tetragonal ordered Hf0.5Zr0.5CoAs in P-4m2
functional: GGA-PBEsol
remark: without LO-TO splitting
highest Γ-point phonon frequency: 275 cm⁻¹

cubic titanium disulfide, +4.5% shear strain between [110] and [001]
functional: PET-OMat-S (machine-learned potential)
remark: without LO-TO splitting
highest Γ-point phonon frequency: 366 cm⁻¹

α-VSr2O4 in I4/mmm, +1.6% biaxial strain in the (100) plane
functional: MACE-MPA-0 (machine-learned potential)
remark: without LO-TO splitting
highest Γ-point phonon frequency: 475 cm⁻¹
experimental value: unstrained VSr2O4 (I4/mmm): highest zone-centre phonon = 605 cm⁻¹ (polycrystal, 280 K, Lorentz fit to infrared reflectivity)

SrMgZn2F8 in Cmmm, +1.6% biaxial strain in the (001) plane
functional: r2SCAN meta-GGA
remark: without LO-TO splitting
highest Γ-point phonon frequency: 489 cm⁻¹

trigonal ordered Rb0.5K0.5ZnP in P-3m1
functional: SevenNet-0 (machine-learned potential)
remark: without LO-TO splitting
highest Γ-point phonon frequency: 234 cm⁻¹

trigonal Ce2N2Se in P-3m1
functional: GGA-PBEsol
remark: without LO-TO splitting
highest Γ-point phonon frequency: 461 cm⁻¹

orthorhombic WTa3 intermetallic in Cmmm
functional: PET-MAD-S 1.6 (machine-learned potential)
remark: without LO-TO splitting
highest Γ-point phonon frequency: 148 cm⁻¹

2H delafossite silver aluminate, +0.75% uniaxial strain along [1-100]
functional: GGA-PBEsol
remark: without LO-TO splitting
highest Γ-point phonon frequency: 779 cm⁻¹
experimental value: unstrained AgAlO2 (3-layer polytype, R-3m): highest zone-centre phonon = 711 cm⁻¹ (powder, Raman)

VRuCoSi3 in R3m, at 12 GPa
functional: SevenNet-l3i5 (machine-learned potential)
remark: without LO-TO splitting
highest Γ-point phonon frequency: 374 cm⁻¹

rhombohedral Zn3Cd4S5Te2 in R3m
functional: GGA-PBEsol
remark: without LO-TO splitting
highest Γ-point phonon frequency: 319 cm⁻¹

monoclinic Hg5CdSe2Te4 in Cm, at 2 GPa
functional: PET-OMat-S+D3(BJ) (machine-learned potential)
remark: without LO-TO splitting
highest Γ-point phonon frequency: 181 cm⁻¹

hexagonal PtMg3Si3Ge2 in P-62m
functional: GGA-PBEsol
remark: without LO-TO splitting
highest Γ-point phonon frequency: 324 cm⁻¹

tetragonal francium potassium hydride (Fr2KH3) in I4/mmm
functional: GGA-PBEsol
remark: without LO-TO splitting
highest Γ-point phonon frequency: 671 cm⁻¹

Al5Sb3Te3 in Pmm2
functional: PET-MAD-S 1.6 (machine-learned potential)
remark: without LO-TO splitting
highest Γ-point phonon frequency: 349 cm⁻¹

tetragonal Mg2CaNAs in P4/mmm
functional: PET-OMat-S+D3(BJ) (machine-learned potential)
remark: without LO-TO splitting
highest Γ-point phonon frequency: 535 cm⁻¹

monoclinic Si2Ge3C in Cm
functional: PET-OMAD-S (machine-learned potential)
remark: without LO-TO splitting
highest Γ-point phonon frequency: 706 cm⁻¹

tetragonal MnRb2Cl4Br2 in I4/mmm
functional: r2SCAN meta-GGA
remark: without LO-TO splitting
highest Γ-point phonon frequency: 343 cm⁻¹

tetragonal Zn3Be2S4Se in I-4m2
functional: PBE0
remark: without LO-TO splitting
highest Γ-point phonon frequency: 599 cm⁻¹

RbZnAs in P4/nmm
functional: PET-MAD-S 1.6 (machine-learned potential)
remark: without LO-TO splitting
highest Γ-point phonon frequency: 206 cm⁻¹

B2 RuTi in Pm-3m, -4.5% uniaxial strain along [111]
functional: r2SCAN meta-GGA
remark: without LO-TO splitting
highest Γ-point phonon frequency: 262 cm⁻¹

monoclinic ordered SrGaAlTe0.5S3.5 in Cm, +2.4% uniaxial strain along [100], other dimensions held
functional: r2SCAN meta-GGA
remark: without LO-TO splitting
highest Γ-point phonon frequency: 461 cm⁻¹

hexagonal SrCu2Al3 intermetallic in P6/mmm
functional: PET-OMAD-S (machine-learned potential)
remark: without LO-TO splitting
highest Γ-point phonon frequency: 369 cm⁻¹

CsK3Cl4 in Cmmm
functional: HSE06 hybrid DFT
remark: without LO-TO splitting
highest Γ-point phonon frequency: 155 cm⁻¹

rhombohedral gold silver chloride (AuAgCl6) in R-3
functional: CHGNet 0.3.0 (machine-learned potential)
remark: without LO-TO splitting
highest Γ-point phonon frequency: 239 cm⁻¹

rhombohedral Sr2PtAu3 intermetallic in R-3m
functional: GGA-PBEsol
remark: without LO-TO splitting
highest Γ-point phonon frequency: 178 cm⁻¹

monoclinic ZrSe2I2 in C2/m, +1% biaxial strain in the (001) plane
functional: rVV10
remark: without LO-TO splitting
highest Γ-point phonon frequency: 292 cm⁻¹

orthorhombic Fe2Pd4CuPt intermetallic in Cmmm, at 16 GPa
functional: r2SCAN meta-GGA
remark: without LO-TO splitting
highest Γ-point phonon frequency: 282 cm⁻¹

HfSnPtS6 in P3m1
functional: rVV10
remark: without LO-TO splitting
highest Γ-point phonon frequency: 339 cm⁻¹

trigonal Pd2AuSn2 intermetallic in P3m1, at 3 GPa
functional: PET-OMat-S (machine-learned potential)
remark: without LO-TO splitting
highest Γ-point phonon frequency: 204 cm⁻¹

tetragonal rubidium chromium bromide (Rb2CrBr4) in I4/mmm
functional: GGA-PBEsol
remark: without LO-TO splitting
highest Γ-point phonon frequency: 221 cm⁻¹

TaMoSe2Te2 in P3m1
functional: rVV10
remark: without LO-TO splitting
highest Γ-point phonon frequency: 292 cm⁻¹

Mg2AgAl in P63/mmc
functional: GGA-PBEsol
remark: without LO-TO splitting
highest Γ-point phonon frequency: 291 cm⁻¹